{"compound": "BeBrCl", "space_group": "Pbam", "method": "MACE-MPA-0+D3(BJ) (machine-learned potential)", "volume [Å3/atom]": 25.2}
{"compound": "Hf2ZrCN2", "space_group": "I4/mmm", "method": "DFT (PBEsol)", "volume [Å3/atom]": 11.8}
{"compound": "CoNi3Si8", "space_group": "C2/m", "system": "+0.5% uniaxial strain along [010]", "method": "DFT (PBEsol)", "volume [Å3/atom]": 12.8}
{"compound": "Cu", "expt.": "volume 11.81 Å³/atom (diffraction)", "method": "DFT (PBEsol)", "volume [Å3/atom]": 11.5}
{"compound": "Ti2MoWFe8", "space_group": "P3m1", "method": "DFT (PBEsol)", "remark": "doubtful", "volume [Å3/atom]": 11.7}
{"compound": "HfTiN2", "space_group": "Pmmn", "method": "DFT (r2SCAN)", "volume [Å3/atom]": 10.7}
{"compound": "LiNbO3-type LiTaO3", "expt.": "volume 10.57 Å³/atom (293 K, diffraction)", "method": "r²SCAN+SOC", "volume [Å3/atom]": 10.5}
{"compound": "NaLiNb2O6", "space_group": "R3", "system": "-0.5% equibiaxial strain in (10-10)", "method": "DFT (PBE)", "volume [Å3/atom]": 11.7}